Computed values

| crystal | symmetry | system | functional | remark | result | experiment |
|---|---|---|---|---|---|---|
| 1T-TiSe2 | - | - | r2SCAN+D3(BJ) | - | electronic density of states near the Fermi level (within about 0.2 eV) 0.226 states/eV per atom; average Fermi velocity 3.226 10⁵ m/s | - |
| Hf3GeO8 | P-43m, no. 215 | Y incorporated on the Hf sublattice, 1 of 6 replaced | revPBE | doubtful: it includes the strain energy of another functional's geometry | substitutional energy 1.80 eV | - |
| 3R-MoSSe | R3m, no. 160 | nanosheet, 1 ML | HSE | doubtful | conduction band minimum below the vacuum level 3.44 eV | - |
| B20 MnSi | P213 | - | MACE-MPA-0 (machine-learned potential) | - | enthalpy of formation -0.51 eV atom⁻¹ | formation enthalpy -14.48 kcal/mol, or -0.314 eV/atom (298 K) |
| BiAsSe2Te | R3m, no. 160 | nanosheet, 3 monolayers | r2SCAN+D3(BJ) | - | calculated VBM–CBM gap 0.65 eV | - |
| Cd2MgS3 (cadmium magnesium sulfide) | P3m1, no. 156 | - | TPSS | - | calculated VBM–CBM gap 1.81 eV | - |
| C54 TiSi2 | - | Ga incorporated on the Si sublattice, 6.25% Ga-doped | GGA-PBE | - | electronic density of states near the Fermi level (within about 0.4 eV) 0.404 states/eV per atom | - |
| InGaPSb | Pmm2 | As substituting for Sb, 1 in 8 | GGA-PBE | - | a 4.232 Å; b lattice parameter 4.292 Å; lattice parameter c 6.103 Å; average distance from the impurity site to the 4 nearest atoms 2.589 Å; relative variation of the volume per atom -1.402 % | - |
| Cs2AgYF6 | Fm-3m | neutral Y vacancy, 40-atom cell, from the pure elements | WC | doubtful: it includes the strain energy of another functional's geometry | formation energy 11.85 eV | - |
| TaMo3S4Se4 | P3m1, no. 156 | neutral vacant Se site (site 1 of 4), 36-atom cell, μi = μi(pure element) | PET-OMat-S (machine-learned potential) | doubtful: it includes the strain energy of another functional's geometry | formation energy 2.74 eV | - |
| Ga3PAs2 | Imm2, no. 44 | - | HSE06@PBE | - | calculated VBM–CBM gap 1.72 eV | - |
| Ge2SiN4 | R3m, no. 160 | Sb incorporated on the Ge sublattice (4-fold site), 1 of 8 replaced | GGA-PBEsol | - | calculated width of the largest electronic gap close to EF 1.706 eV; calculated HOMO-LUMO gap 0.000 eV | - |
| TaWS3Se | P3m1, no. 156 | P incorporated on the Se sublattice (next to 3 W), 1 of 6 replaced | rev-vdW-DF2 | - | substitutional energy 1.28 eV | - |
| ordered Sn0.5Si0.5O2 | Cmmm, no. 65 | (010) surface, film 12.7 angstroms in thickness | PBE0@PBE | - | ionization potential 8.95 eV | - |
| ordered In0.6Al0.4P0.6As0.4 | R3m, no. 160 | (11-20) surface, film 4.1 angstroms in thickness | GGA-PBEsol | - | surface energy 0.55 J m-2 | - |
| cubic ScN | - | (001) surface, film 18.1 angstroms in thickness | PBE+D2 | doubtful: it includes the strain energy of another functional's geometry | surface energy 1.58 J m-2 | - |
| HfTiC2 | P4/mmm | neutral Ti-on-Hf antisite, 32-atom cell | GGA-PBEsol | - | electronic density of states near the Fermi level (within about 0.4 eV) 0.158 states/eV per atom | - |
| ordered CuIn0.5Ga0.5O2 | P-3m1, no. 164 | - | revPBE+D3(BJ) | - | calculated VBM–CBM gap 0.49 eV | - |
| HfSnSe4 (hafnium tin selenide) | P2/m, no. 10 | nanosheet, 1 ML | GGA-PBE | doubtful: the average over energy may be far from the value at the Fermi level itself, and can even change the other way | electronic density of states near the Fermi level (within about 0.2 eV) 0.207 states/eV per atom | - |
| SiGe5N8 | Pm | neutral N vacancy (site 3 of 8), 28-atom cell | GGA-PBEsol | - | average outward breathing displacement of the defect's nearest neighbours -0.118 Å; largest atomic shift in the host crystal 0.163 Å | - |
| BiTeCl | P6_3mc, no. 186 | nanosheet, 2 monolayers | PBE+D3 | doubtful | conduction band minimum below the vacuum level 4.10 eV | - |
| CuInSSe | R3m, no. 160 | (11-20) surface, film 6.0 angstroms in thickness | GGA-PBE | - | conduction band minimum below the vacuum level 4.54 eV | - |
| Ag3AsS3 | R3c | - | PET-OMat-S (machine-learned potential) | doubtful: it relaxed to a cell whose proportions differ from the given one's by over 8% | V/N 22.8 Å3/atom | volume 21.03 Å³/atom (300 K, diffraction) |
| ZrNb3C4 (zirconium niobium carbide) | R-3m, no. 166 | (11-20) surface, film 8.0 angstroms in thickness | GGA-PBE | - | average nearest-neighbor distance 2.159 Å; z_max − z_min of the slab's atomic positions 6.374 Å; closest atom–atom distance 2.080 Å | - |
| SnSi2Ge3 | P3m1, no. 156 | neutral vacant Si site (site 2 of 2), 24-atom cell, μi = μi(pure element) | MACE-MPA-0 (machine-learned potential) | - | formation energy 1.72 eV | - |
| ordered InAs0.5Sb0.5 | P3m1, no. 156 | (11-20) surface, film 8.9 angstroms in thickness | rSCAN | doubtful: it includes the strain energy of another functional's geometry | surface energy 0.39 J m-2 | - |
| BaThTe4 (barium thorium telluride) | C2/m, no. 12 | - | GGA-PBEsol | - | bulk modulus B 38 GPa | - |
| ZnTe (zinc telluride) | - | thin film exposing the (10-10) face, around 11 angstroms thick, outermost tellurium swapped out for selenium | PBE+D3 | - | calculated VBM–CBM gap 1.79 eV | - |
| InGa2Al3N6 (indium gallium aluminum nitride) | Pm, no. 6 | neutral N on the Al site (site 3 of 3), 24-atom cell, μi = μi(pure element) | MACE-MPA-0+D3(BJ) (machine-learned potential) | - | formation energy 9.02 eV | - |
| Sr2ScVO6 (strontium scandium vanadium oxide) | I4/m, no. 87 | neutral vanadium on the Sr site, 30-atom host supercell | GGA-PBEsol | doubtful | largest single-site spin moment (m_max) 1.342 μ_B | - |
| H4SnN2F2 | C2/m, no. 12 | nanosheet, 1 ML | rev-vdW-DF2 | - | calculated lowest direct band-gap energy E_dir 3.484 eV | - |
| KIF4 | Fmmm | S substituting for I, 1 in 4 | PET-OMat-S+D3(BJ) (machine-learned potential) | - | substitutional energy 1.30 eV | - |